Computed values

| Compound | Symmetry | System | Method | Remark | Result | experiment |
|---|---|---|---|---|---|---|
| orthorhombic Rh2ZnB (rhodium zinc boride) | Cmcm | (150) surface | DFT-r2SCAN | - | surface formation energy 1.9 J/m² | - |
| CdAlSbTe | Pmn21 | - | r²SCAN+rVV10 | - | shear modulus G 21 GPa; E-modulus 56 GPa | - |
| rhombohedral Ti15GeS32 | R-3m | - | r²SCANh | - | volumetric mass density 3.19 g/cm³; formation energy ΔE_cp relative to the most competing phases 39 meV atom⁻¹ | - |
| HfMoC2 | R3m | - | DFT-r2SCAN | - | elongation of the crystal's equilibrium form 1.13; flatness of the crystal's equilibrium form 1; area fraction of the dominant facet family in the Wulff shape 34 %; surface energy weighted by Wulff facet area fractions 2.86 J/m²; formation energy of a 5-nanometer particle -0.267 eV per atom; particle sphericity from the Wulff construction 0.94 | - |
| cubic PtGaGe (platinum gallium germanide) | F-43m | (111) surface | RPBE | on the Ga side of (111), next to Ga, at a higher saddle than the lowest, with the bond at 1.36 Å | DFT-RPBE transition state energy for dissociative chemisorption of O2 -0.06 eV | - |
| monoclinic HgCu2SiTe2Se2 | C2 | - | HSE06+D3 | - | computed direct band gap 0.98 eV; computed band gap in the presence of spin-orbit coupling 0.87 eV; volumetric mass density 6.61 g/cm³; formation energy ΔE_cp relative to the most competing phases 21 meV atom⁻¹ | - |
| monoclinic K3MoCl6 (potassium molybdenum chloride) | P21/c | (11-1) surface | r²SCAN+U+rVV10 | - | surface formation energy 0.3 J/m² | - |
| monoclinic SiPN3 | P21 | - | DFT-HSE06 | - | net magnetic moment μ 0.0 μB per atom | - |
| monoclinic Mn3Pd7 intermetallic | C2/m | - | DFT-r2SCAN | - | shear modulus G 58 GPa; E-modulus 156 GPa | - |
| monoclinic ordered AgGaSe0.5S1.5 | C2 | - | a fit to the RPA's screening (on r²SCAN's bands) | - | screening parameter 1.25 Å⁻¹ | - |
| hexagonal CsMo3Te3 (cesium molybdenum telluride) | P63/m | face: (1 0 0), rich: Cs | r²SCAN+rVV10 | - | E_surf of the most favourable (100) termination at the Cs-rich extreme 0.27 J/m² | - |
| alpha-Al2O3 | - | - | DFT-r2SCAN | - | average volume per atom 8 Å³ per atom | volume 8.47 Å³/atom (300 K, diffraction) |
| tetragonal Ag2KSbS4 | I-42m | - | DFT-HSE06 | - | net magnetic moment μ 0.0 μB per atom | - |
| rhombohedral Bi8Te3 (bismuth telluride) | R-3m | neutral vacant Bi site, Bi-rich | r²SCAN+rVV10 | - | defect formation energy 0.4 eV | - |
| ZrZn3 | P63/mmc | (10-10) surface | DFT-r2SCAN | - | surface formation energy 1.3 J/m² | - |
| rhombohedral Al8BC5 | R-3m | (0001) surface | RPA, on RPBE's structures | - | adsorption energy of CO in the random phase approximation -1.12 eV | - |
| monoclinic Mg2ZnTe3 (magnesium zinc telluride) | Cc | interstitial P atom | r²SCAN+rVV10 | - | binding energy (BE) of one additional P atom -2.37 eV; volume occupied by a single inserted P atom 20.8 Å^3; net spin moment change of the simulation cell after inserting one phosphorus atom 1 μ_B | - |
| tetragonal HfSiAs | P4/nmm | - | DFT-r2SCAN | - | average volume per atom 18 Å³ per atom | - |
| NbW15Rh48 | Fmm2 | - | DFT-r2SCAN | - | formation energy -0.3 eV per atom | - |
| TlSe-type InTlTe2 | - | - | r²SCAN+rVV10 | - | shear modulus G 16 GPa; E-modulus 40 GPa | - |
| monoclinic Ga3RuN20O56 | C2 | (11-1) surface | r²SCAN+rVV10 | may be polar | surface formation energy 0.2 J/m² | - |
| Ti3GaH | Pm-3m | - | DFT-r2SCAN | - | volumetric mass density 5.43 g/cm³; formation energy ΔE_cp relative to the most competing phases -4 meV atom⁻¹; cohesive energy E_c 4.30 eV per atom; Fermi-level density of states 0.77 per eV per atom | - |
| CaLaIn | P63/mmc | - | DFT-r2SCAN | - | formation energy -0.6 eV per atom | - |
| CaAu3Sn2 | Pnma | (001) surface | DFT-r2SCAN | - | electron work function 4.1 eV | - |
| tetragonal GdTl intermetallic | P4/mmm | - | DFT-r2SCAN | - | shear modulus G 23 GPa; E-modulus 61 GPa | - |
| ZrNb2Te6 | C2/m | - | r²SCAN+rVV10 | - | barrier height for layer gliding 4.50 meV Å⁻²; sliding energy barrier (higher value if there are two interlayer gaps) 4.50 meV Å⁻² | - |
| Ruddlesden-Popper CoNdSrO4 | I4mm | (110) surface | band alignment (HSE06, as a correction to r²SCAN) | about 0.6 eV more on a face of like energy; 4f levels left out | HSE06 CBO vs. InP 0.48 eV | - |
| Bi24NbSb7Se48 | P1 | - | r²SCAN+rVV10 | - | average volume per atom 29 Å³ per atom | - |
| Sn3O4 | P21/c | Tc on Sn's site | r²SCAN+rVV10, against HSE06's band edges | - | depth of the donor charge transition level from the CBM 2.20 eV; acceptor transition level relative to the valence band maximum 2.42 eV; deepest defect level measured from the nearest band edge 0.29 eV | - |
| rhombohedral Lu3ScS6 (lutetium scandium sulfide) | R3 | - | the study of doping limits (r²SCAN, against HSE06's band edges) | - | n-type doping limit below the conduction band minimum 0.23 eV; p-type doping limit relative to the valence band maximum 0.65 eV | - |
| cubic SrBa2TeO6 | Fm-3m | - | DFT-r2SCAN | - | electron self-trapping energy 0.70 eV; separation between the self-trapped electron level and the bottom of the conduction band 2.29 eV; energy gain from electron self-localization on a metal or metalloid atom 0.70 eV | - |
| vacancy-ordered double perovskite Cs2SnBr6 | Fm-3m | - | derived from HSE06, and from the study of doping limits (r²SCAN, against HSE06's band edges) | - | energy span from the hole-doping limit to the electron-doping limit 2.82 eV | - |